DFT-r2SCAN predicts that Hf1 Se6 Ti2 [C2/m] (-2.4% biaxial strain in the (001) plane) has a longest Ti–neighbour distance in the first coordination sphere of 2.586 Å and an out-of-plane strain normal to (001) of 3.167 %. DFT-HSE06 predicts that Cs3RhClF5 [Cm] has a mass density of 3.631 g/cm³, a nearest-neighbor distance averaged over all atoms of 2.306 Å, a unit-cell parameter a of 11.68 Å, a b-axis length of 6.742 Å, a c of 7.443 Å and a lattice angle β of the conventional cell of 99.58 degrees. DFT-PBEsol gives CuAu-type copper indium disulfide (+0.5% uniaxial strain along [110]) an E_strain of 0.055 meV atom⁻¹ and a uniaxial stress (tension positive) of 0.206 GPa. DFT-r2SCAN predicts that Mg3 Se1 Te3 Zn1 [P3m1] has a cell volume per atom of 30.5 Å^3/atom. SevenNet-l3i5 (machine-learned potential) gives Zr2TiCo3Cu6 [Cmcm] a cell volume per atom of 13.4 Å^3/atom. HSE03 predicts that TiSTe [P3m1] (+3.6% biaxial strain in the (0001) plane) (remark: doubtful: the gap is so narrow that the bands may be crossed or inverted) has a calculated band gap E_g of 0.12 eV. DFT-PBEsol gives Co1 Mn1 [Pm-3m] (+3% uniaxial strain along [001]) an orbital magnetic moment μ_L of the most magnetic species of 0.014 μ_B, an E_strain of 6.472 meV atom⁻¹ and a uniaxial stress (tension positive) of 6.142 GPa. SevenNet-0 (machine-learned potential) gives Ba4 Li1 O12 Ta3 [Im-3m] a G_Hill of 78.22 GPa, a Young's modulus (Voigt–Reuss–Hill average) of 194.9 GPa, an elastic modulus C11 of 225.4 GPa, an elastic modulus C12 of 78.82 GPa, an elastic modulus C44 of 81.68 GPa and a polycrystalline Poisson's ratio ν (Hill average) of 0.246. DFT-r2SCAN gives Si1 Sn1 [P-4m2] a mass density of 4.516 g/cm³, a nearest-neighbor distance averaged over all atoms of 2.545 Å, a unit-cell parameter a of 4.220 Å, a c of 12.12 Å and a mean Sn-site bond distance (CN = 4) of 2.679 Å. MACE-MPA-0 (machine-learned potential) predicts that Pb2Cd2ZnSe5 [Cm] has a heat of formation of -0.54 eV per atom. DFT-r2SCAN predicts that Au1 F6 Ir1 [R-3] (remark: doubtful: it includes the strain energy of another functional's geometry) has a heat of formation of -1.37 eV per atom. DFT-r2SCAN gives W2Mo2CrC5 [Amm2] (-1.5% biaxial strain in the (001) plane) a calculated band gap E_g of 0.00 eV. BEEF-vdW gives Cu4Zn2SiGeS8 [C2] (+2% uniaxial strain along [010]) a hole eff. mass (directional harmonic avg.) of 0.754 m0. r²SCAN+SOC gives Sc5Cu4Al [P4/mmm] a heat of formation of -0.33 eV per atom. DFT-r2SCAN gives Mo1 O12 W3 [Pmmm] (+0.8% biaxial strain in the (010) plane) (remark: doubtful) a hole eff. mass (directional harmonic avg.) of 1.696 m0. SevenNet-0+D3(BJ) (machine-learned potential) gives Br3 Ge1 H4 N1 [R3] a minimum optical phonon frequency ω_min at the Γ point (imaginary modes negative) of 35.86 1/cm. DFT-HSE06 gives TaCu4Al3 [P4/mmm] (remark: without LO-TO splitting) a highest Γ-point phonon frequency of 298 1/cm. DFT-r2SCAN gives Cd1 Hg1 Mg1 S4 Zn1 [Cm] a conduction-band effective mass of 0.16 m0. DFT-r2SCAN predicts that As1 Co1 Ru1 [F-43m] has an electronic DOS in a window of about ±0.2 eV centered on the Fermi energy of 1.213 states/eV per atom, a Fermi-surface average of v_F of 3.692 10⁵ m/s, a degree of spin polarisation around E_F of -51.09 %, a G_Hill of 46.19 GPa, a Young's modulus (Voigt–Reuss–Hill average) of 128.6 GPa and an elastic modulus C11 of 290.4 GPa. LDA+SOC gives N4 V1 [P-1] (remark: not the ground state) a magnetization M of 0.31 Bohr magnetons per atom. r²SCAN+D3(BJ)-ATM gives C7H8O2Te [P-1] (at 4 GPa) (remark: doubtful: the cell isn't fully relaxed) a conduction-band effective mass of 1.52 m0. EAM (force field) gives Co5 Cu1 [P-6m2] an incompressibility of 172 GPa. DFT-PBEsol predicts that Al1 As3 B1 In1 [P3m1] (P3m1 order with 33% unlike pairs) has a cell volume per atom of 21.4 Å^3/atom. DFT-PBEsol gives Hf8Ru3Pd [P4/mmm] an electronic DOS in a window of about ±0.4 eV centered on the Fermi energy of 0.888 states/eV per atom, a G_Hill of 74.10 GPa, a Young's modulus (Voigt–Reuss–Hill average) of 192.2 GPa, an elastic modulus C11 of 279.7 GPa, an elastic modulus C12 of 101.5 GPa and an elastic modulus C13 of 114.4 GPa. HSEsol predicts that Au1 In2 Ti3 [P4/mmm] has an electronic DOS in a window of about ±0.2 eV centered on the Fermi energy of 0.575 states/eV per atom. DFT-PBEsol predicts that Mn6 O1 [P-31m] (remark: without LO-TO splitting) has a highest Γ-point phonon frequency of 575 1/cm. DFT (LDA) predicts that Zn2HgSe3 [P1] (on the lattice of Zn2HgS3) has a conduction-band effective mass of 0.19 m0. DFT-r2SCAN gives Ag1 F6 Rb1 [R-3] (remark: doubtful: two programs disagree under PBEsol) a hole eff. mass (directional harmonic avg.) of 4.986 m0. MACE-MPA-0 (machine-learned potential) predicts that Al3 Au1 Ge2 In3 [P-62m] (-1.2% biaxial strain in the (10-10) plane) has a cell volume per atom of 20.8 Å^3/atom. PET-OMat-S (machine-learned potential) predicts that Cr1 Rh1 Ti2 [P4/mmm] has an incompressibility of 165 GPa. PET-OMAD-S (machine-learned potential) gives LiNbOsSn [F-43m] a v_L (polycrystal) of 4.810 km s⁻¹, a polycrystalline shear wave velocity of 2.413 km s⁻¹ and a Debye temperature (elastic) of 322.4 K. Experiment gives MoP (WC-type hexagonal, P-6m2) a bulk modulus of 213 GPa (powder, 300 K, high-pressure synchrotron XRD). PET-OMat-S (machine-learned potential) predicts that MoP [P63/mmc] has an incompressibility of 196 GPa.